Cu2ZnI4 (No. 121) by GFN1-xTB (tight binding) → elastic tensor component C13 14.66 GPa, elastic tensor component C33 32.51 GPa, elastic tensor component C44 15.21 GPa, Voigt-Reuss-Hill Poisson ratio ν_VRH 0.251, speed of sound (longitudinal, polycrystalline) 2.645 km/s, polycrystalline shear wave velocity 1.525 km/s
AgCu4Sn (F-43m) by DFT-HSE06 → lowest zone-centre optic mode frequency (negative when imaginary) 63.80 cm^-1
ZnAl4Sb4S (No. 160) by DFT-HSE06 → calculated lowest direct bandgap 1.094 eV
Li2BaSrSb2 (No. 164) by DFT-PBEsol → lowest zone-centre optic mode frequency (negative when imaginary) 66.26 cm^-1
CaTiF6 (No. 148) by DFT-PBEsol (remark: without LO-TO splitting) → highest Γ-point phonon frequency 641 cm^-1
Ta3Ru2In3 (No. 189) by DFT (LDA) → ΔE_f -0.1 eV atom⁻¹
Ti2Rh (No. 139), -3% [001] uniaxial strain by revTPSS → average volume per atom 15 Å^3/atom
beta-cristobalite-type GeO2 (No. 122), (001)-plane biaxial strain: +3% by DFT-r2SCAN (remark: doubtful: two programs disagree under PBEsol) → κ_L along the c axis at 300 K 6.984 W/(m K), average lattice thermal conductivity of the isotopically pure crystal at 300 K 10.95 W/(m K); vs experiment: GeO2 (P42/mnm): thermal conductivity 52.9 W/(m K) (film, 1100 nm, along c, 300 K, time-domain thermoreflectance)
Nb2Mo3Si (No. 65) by DFT-r2SCAN → average distance between Mo and its 14 nearest neighbours 2.922 angstrom
InF3 (R-3c) by DFT-PBEsol → Voigt–Reuss–Hill shear modulus 20.43 GPa, E_Hill 43.28 GPa, elastic tensor component C11 37.25 GPa, elastic tensor component C12 -11.49 GPa, elastic tensor component C13 18.19 GPa, elastic tensor component C33 61.01 GPa
Hg3SSe2 (No. 156), -0.8% [11-20] uniaxial strain by DFT-PBEsol → strain energy per atom 0.186 meV per atom, uniaxial stress (+ tensile, − compressive) -0.291 GPa
FrBe2BO3F2 (No. 155) by PET-MAD-S 1.6+D3(BJ) (machine-learned potential) (remark: without LO-TO splitting) → highest Γ-point phonon frequency 1243 cm^-1
AgCuIn2Se4 (No. 82), pressure: 4 GPa by DFT-HSE06 → lattice parameter along the a axis 5.843 angstrom, c-axis lattice parameter 11.65 angstrom, mass per unit volume 5.987 g/cm³, ⟨d_NN⟩ 2.464 angstrom, mean Se-site bond distance (CN = 4) 2.530 angstrom
Si6CSn2Ge3 (No. 5) by DFT-HSE06 → calculated energy gap 0.5 eV
Co2P2SeS (P21) by DFT-HSE06 → calculated energy gap 1.8 eV
Ga2SiS (No. 122) by DFT (LDA) (remark: doubtful) → reciprocal of the direction-averaged inverse hole effective mass 0.243 m_e
Ba2CuZnGa2 (No. 187) by rSCAN → calculated energy gap 0.0 eV
In2GaAlP4 (No. 8) by DFT-HSE06 → calculated lowest direct bandgap 1.948 eV
CuSiO3 (Pmma) by HSE06+D3(BJ) (remark: not the ground state) → calculated energy gap 3.8 eV; vs experiment: CuSiO3 (dehydrated dioptase, R-3): band gap 3.52 eV (powder, 300 K, UV-VIS reflectance)
MgPt3O8 (No. 166) by HSE06+D3(BJ) → elastic tensor component C44 14.42 GPa, Voigt-Reuss-Hill Poisson ratio ν_VRH 0.266
CaY2SnC (No. 123) by DFT-PBEsol → average volume per atom 23 Å^3/atom
ordered Ge0.4Si0.6 (No. 160) by DFT-r2SCAN → lowest zone-centre optic mode frequency (negative when imaginary) 63.47 cm^-1
Li3VO4 (No. 121) by DFT-r2SCAN → average volume per atom 10 Å^3/atom; vs experiment: Li3VO4 (Pmn21): volume 10.65 Å³/atom (diffraction)
β-PtI2 (P21/c) by DFT-r2SCAN → polarization-averaged long-wavelength refractive index 2.722
ordered W0.25Mo0.75Se2 (No. 187), ε = +1.5% along [11-20], all other strain components zero by PET-OMAD-S+D3(BJ) (machine-learned potential) → lowest zone-centre optic mode frequency (negative when imaginary) 20.85 cm^-1
LiHg2BSe4 (No. 82) by DFT-PBEsol (remark: doubtful) → static k value 17
Ti3CuRh2 (No. 123) by HISS → average volume per atom 14 Å^3/atom
Lu3InN (No. 221), using the Sc3InN cell parameters by WC → mean density of states in a window of roughly ±0.2 eV centred on E_F 0.297 states/eV per atom
In3AlP2Sb2 (No. 25) by DFT-r2SCAN → electron band mass 0.06 m_e
CaRhO6Br (No. 149) by DFT-r2SCAN → average volume per atom 12 Å^3/atom
L12 TiPd3 (No. 221), (001)-plane biaxial strain: +1% by DFT-r2SCAN → average volume per atom 15 Å^3/atom; vs experiment: unstrained TiPd3 (Pm-3m): volume 13.94 Å³/atom (diffraction)
Ca2Ag3 (No. 71) by DFT-PBEsol → K_0 53 GPa